Calculations on In substituting for Hg (site 2 of 4) in MgCd2Hg4Te7 in P1 (1 in 8) with rev-vdW-DF2 (remark: doubtful: it includes the strain energy of another functional's geometry) yield a substitution energy E_sub of -0.15 eV.

Calculations on the (100) surface of RbMgMnCl6 in C2 (6.5 Å film) with HSE06 hybrid DFT yield an E_vac − E_VBM of 8.19 eV.

With GGA-PBEsol, we obtain for the (010) surface plane of ScIn₂GaN₄ in No. 8 (6.4 Å slab) an E_vac − E_VBM of 4.45 eV.

Calculations on the (110) surface of Ti4TaAl5 in P4/mmm (7.9 Å film) with r2SCAN+SOC yield a work function of 4.11 eV.

Calculations on a neutral Ni vacancy (site 2 of 4) in CoPd2Ni9 in P4/mmm (48-atom cell) with GGA-PBEsol yield a mean density of states in a window of roughly ±0.4 eV centred on EF of 1.410 states/eV per atom, a spin polarization near EF of -63.07 % and a maximum site-projected spin moment of 1.835 μB.

Calculations on Th2Al2C3 in Pnnm with r2SCAN meta-GGA yield an average volume per atom of 15.8 A^3/atom.

Calculations on neutral gallium on the boron site (Ga_B) (site 1 of 3) in GaBP₂ in No. 6 (24 atoms per supercell) with r2SCAN meta-GGA yield a mean outward relaxation of the nearest neighbours around the defect of 0.193 angstrom and a maximum change in position of a host atom of 0.236 angstrom.

Calculations on the neutral strontium vacancy (V_Sr) (site 4 of 4) in Ba₃Sr₅Ti₈O₂₄ in No. 123 (40-atom supercell, referenced to the pure elements) with MACE-MPA-0 (machine-learned potential) yield a formation energy E_f of 7.79 eV.

With r2SCAN meta-GGA, we obtain for the (101) surface plane of Zr₅Te₄ in No. 87 (14.3 Å slab) a work function of 3.45 eV.

With GGA-PBEsol, we obtain for the (100) surface plane of CaMgGa₂Al in No. 119 (6.4 Å slab) a γ_surf of 1.09 J/m2.

Calculations on germanium replacing silicon (Ge_Si) in half-Heusler LiAlSi (1/16 substitution) with GGA-PBEsol yield a calculated HOMO-LUMO energy gap ΔEHL of 0.000 eV.

Calculations on a neutral Zn vacancy (site 1 of 3) in Ba2AgZn4Ge3 in P-4m2 (40-atom cell, from the pure elements) with HSE06 hybrid DFT (remark: doubtful: it includes the strain energy of another functional's geometry) yield a formation energy E_f of 1.17 eV.

With PET-OMAD-S (machine-learned potential), we obtain for Zr₄TiIn₃ in No. 139 a lowest zone-center optical phonon frequency (negative if imaginary) of 94.70 1/cm.

With SG4, we obtain for Sc₂Se₂Te in No. 71 an average volume per atom of 25.6 A^3/atom.

Calculations on Bi₃GaS₃TeSe₂ in No. 6 with DFT-LDA (remark: doubtful: it includes the strain energy of another functional's geometry) yield a ΔHf of -0.37 eV atom⁻¹.

Calculations on radium replacing potassium (Ra_K) in tetragonal perovskite potassium niobium oxide (1/6 substitution) with HSE06 hybrid DFT yield a calculated widest DOS gap near the Fermi level EF of 2.936 eV and a calculated HOMO-LUMO energy gap ΔEHL of 0.000 eV.

With sX-LDA, we obtain for MgSn₇O₈ in No. 38 a calculated smallest direct gap of 2.161 eV.

Calculations on beta-indium monoselenide with r2SCAN+D3(BJ) yield a calculated E_gap of 0.87 eV. In the lab, InSe (P63/mmc) shows a band gap of 1.27 eV (300 K, optical absorption).

With r2SCAN+rVV10, we obtain for Ti5Ru4Zn in P4/mmm (remark: doubtful: it includes the strain energy of another functional's geometry) a ΔHf of -0.72 eV atom⁻¹.

Calculations on Zr₂Ni₄GaSb in No. 12 with DFT-LDA yield a mean density of states in a window of roughly ±0.4 eV centred on EF of 0.565 states/eV per atom.

With r2SCAN+D3(BJ), we obtain for a two-dimensional (2D) nanosheet of Nb₂WS₆ in No. 12 (1-layer-thick film) a cleavage energy Ecl of 0.46 J/m2.

Calculations on the (100) surface plane of Si₂CSn in No. 42 (16.5 Å slab) with vdW-DF2 yield an E_vac − E_VBM of 4.98 eV.

Calculations on Cs₂CaCl₂I₂ in No. 139 with AM05 (remark: doubtful) yield a directionally averaged hole effective mass (harmonic mean) of 1.320 mₑ.

Calculations on As substituting for Sb in K3Ag3Sb2 in R-3m (1 in 8) with HISS+SOC yield a calculated widest DOS gap near the Fermi level EF of 1.835 eV and a calculated HOMO-LUMO energy gap ΔEHL of 1.835 eV.

With r2SCAN meta-GGA, we obtain for La3Al4GaSnO14 in C2 a ΔHf of -3.22 eV atom⁻¹.

With GGA-PBEsol, we obtain for neutral silver on the indium site (Ag_In) in Au₄Ag₅InSn₂ in No. 156 (48 atoms per supercell) a mean density of states in a window of roughly ±0.4 eV centred on EF of 0.304 states/eV per atom.

Calculations on the neutral phosphorus vacancy (V_P) (site 2 of 3) in Sr₂AgCu₃P₄ in No. 115 (30-atom supercell, referenced to the pure elements) with r2SCAN meta-GGA yield a formation energy E_f of 0.13 eV.

With WC, we obtain for iron replacing ruthenium (Fe_Ru) in WMoRu₃Co₃ in No. 187 (1/9 substitution) a mean density of states in a window of roughly ±0.4 eV centred on EF of 0.984 states/eV per atom.

Calculations on Ba₄Zn₂N₂SbAs in No. 6 with GGA-PBEsol yield an average volume per atom of 26.5 A^3/atom.

Calculations on Zr2CoGa3 in P63/mmc with r2SCAN meta-GGA yield an average volume per atom of 15.9 A^3/atom.

Calculations on the (101) surface of RhPdBi4 in P4/mmm (7.7 Å film) with r2SCAN+SOC yield a mean density of states in a window of roughly ±0.2 eV centred on EF of 0.501 states/eV per atom.

Calculations on a two-dimensional (2D) nanosheet of NbWS₄ in No. 8 (1-layer-thick film) with rev-vdW-DF2 yield a work function of 6.11 eV.